r²SCAN predicts that BaSrGa2Al2 in P4mm has an electronic density of states near the Fermi level (within about 0.4 eV) of 0.284 states/eV per atom.
MACE-MPA-0 (machine-learned potential) predicts that Sr3PtO4 in I4/mmm has a Hill-averaged shear modulus G_H of 26.83 GPa, a VRH Young's modulus of 73.30 GPa, a single-crystal elastic constant C11 of 214.1 GPa, a single-crystal elastic constant C12 of 106.8 GPa, a single-crystal elastic constant C13 of 22.07 GPa and a single-crystal elastic constant C33 of 140.0 GPa.
GGA-PBEsol predicts that LiInP in P-3m1 has a calculated smallest valence-to-conduction band gap at the same k-point of 0.583 eV.
r²SCAN gives Cs3La3Te5S in Cm a formation energy from the elements of -1.82 eV atom⁻¹.
MS2 predicts that ZnSnP2 in P-4m2 (-1% biaxial strain parallel to (001)) has a strain energy per atom of 1.883 meV atom⁻¹ and a mean in-plane stress σ_∥ (positive = tensile) of -1.118 GPa.
HSE predicts that Ag3AuTeSe in R3 (-0.8% biaxial strain parallel to (0001)) has a lattice parameter a of 7.554 angstrom, a unit-cell edge length c of 8.769 angstrom, a mass density of 8.359 g/cc, an average distance from each atom to its closest neighbor of 2.638 angstrom, a shortest Ag–neighbor distance in the first coordination shell of 2.751 angstrom and a longest Ag bond length in the first coordination shell of 3.045 angstrom.
HSE gives CaCo2Si2 in I4/mmm (uniaxially strained by +1% along [110]) an average volume per atom of 14.7 Å^3/atom.
r²SCAN gives In2SSe2 in I41md an average volume per atom of 34.0 Å^3/atom.
HSE predicts that infinite-layer SrCuO2 in P4/mmm (-0.8% biaxial strain parallel to (001)) has a calculated band gap of 0.00 eV. Measurements on unstrained SrCuO2 (phase not stated) find an optical gap of 1.8 eV (charge-transfer gap).
HSEsol gives Ta4Cu3AgAl4 in P2/m an electronic density of states near the Fermi level (within about 0.4 eV) of 0.390 states/eV per atom and an enthalpy of mixing ΔH_mix from the Imma end members TaCuAl and TaAgAl of 3.312 meV atom⁻¹.
PET-OMat-S (machine-learned potential) predicts that hexagonal Mg3BN3 (uniaxially strained by +1.5% along [1-100]) has a strain energy per atom of 0.840 meV atom⁻¹ and an axial stress under uniaxial loading (tensile positive) of 1.510 GPa.
SevenNet-l3i5+D3(BJ) (machine-learned potential) gives alpha-As2Te3 in C2/m (uniaxially strained by -4.5% along [001]) (remark: without LO-TO splitting) a highest optical phonon frequency at Γ of 188 1/cm. Experiment gives unstrained As2Te3 (alpha, monoclinic, C2/m) a highest zone-centre phonon of 200 cm⁻¹ (powder, 300 K, Raman spectroscopy).
HSE predicts that MgTiF6 in Fm-3m has a calculated smallest valence-to-conduction band gap at the same k-point of 6.867 eV.
GFN1-xTB (tight binding) predicts that SiSn in P-6m2 (+1% biaxial strain in the (0001) plane) has a strain energy per atom of 1.245 meV atom⁻¹ and a mean in-plane stress σ_∥ (positive = tensile) of 0.841 GPa.
Stillinger-Weber (force field) predicts that CdZn3Te2Se2 in Amm2 has an average volume per atom of 26.7 Å^3/atom.
MACE-MPA-0 (machine-learned potential) gives LaY3O in P4/mmm a formation energy from the elements of -1.17 eV atom⁻¹.